Computed values

antimony [No. 225] by revPBE → atomic volume 27.8 Å³ per atom [experiment: volume 24.49 Å³/atom (diffraction)]
tungsten disulfide [No. 194], (0001)-plane biaxial strain: +2.4%, cell clamped out of plane by MACE-MPA-0+D3(BJ) (machine-learned potential) → E(ε) − E(0) 19.39 meV/atom, average in-plane stress (tensile positive) 6.751 GPa
titanium tungsten oxide TiWO5 [No. 25], uniaxial [010] strain of +0.8% by PET-OMAD-S (machine-learned potential) → atomic volume 13.1 Å³ per atom
chalcopyrite copper gallium diselenide by MACE-MPA-0 (machine-learned potential) → atomic volume 22.7 Å³ per atom [experiment: volume 21.76 Å³/atom (293 K, diffraction)]
ordered MoSe0.25S1.75 [No. 8], +1.5% (001) biaxial strain by MACE-MPA-0+D3(BJ) (machine-learned potential) → atomic volume 18.4 Å³ per atom
Si3P4 [No. 220] by WC (remark: doubtful: it includes the strain energy of another functional's geometry) → enthalpy of formation 0.03 eV per atom
SrMnIn2 intermetallic [No. 129] by GGA-PBE (remark: doubtful: it includes the strain energy of another functional's geometry) → enthalpy of formation 0.04 eV per atom
ZrPtGeSi [No. 6] by GGA-PBEsol → average of the 6 shortest interatomic distances from the Pt site 2.566 Å
EuRhPdAl9 intermetallic [No. 187] by SevenNet-l3i5 (machine-learned potential) (remark: without LO-TO splitting) → top zone-centre optical mode 452 cm⁻¹
HfSi3C2Ge2 [No. 35] by PET-MAD-S 1.6 (machine-learned potential) → frequency of the lowest Γ-point optical mode (negative values denote imaginary frequencies) 73.11 cm⁻¹
ordered Hf0.5Zr0.5C [No. 123] by GGA-PBE → D(E) averaged from about 0.4 eV below to about 0.4 eV above EF 0.151 states/eV per atom
ordered Ga0.875Al0.125P0.375As0.625 [No. 8], -1.6% (001) biaxial strain by GGA-PBEsol → E(ε) − E(0) 5.520 meV/atom, average in-plane stress (tensile positive) -2.388 GPa